ZnCd2HgTe4 (space group P-42m) by Stillinger-Weber (force field) => volume 32.4 Å³ per atom
orthorhombic chromium sulfide chloride (CrSCl) (space group Pmmn) by rVV10 => volume 20.2 Å³ per atom
hexagonal scandium monotelluride (ScTe) (space group P63/mmc) by DFT (PBEsol) => volume 24.3 Å³ per atom [experimental value: volume 24.71 Å³/atom (293 K, diffraction)]
monoclinic Mg4CuGa (space group C2/c) by DFT (r2SCAN) => volume 19.3 Å³ per atom
monoclinic Mg2PdAu6 (space group C2/m) by EAM (force field) => volume 17.5 Å³ per atom
V5Ge (space group Cmmm) by PET-OMAD-S (machine-learned potential) => volume 13.0 Å³ per atom
Rb2NaCuF6 (space group Fm-3m) by DFT (r2SCAN) => volume 14.5 Å³ per atom
hexagonal Zr2Ta3Ir (space group P63/mmc) by r2SCAN+SOC => volume 19.3 Å³ per atom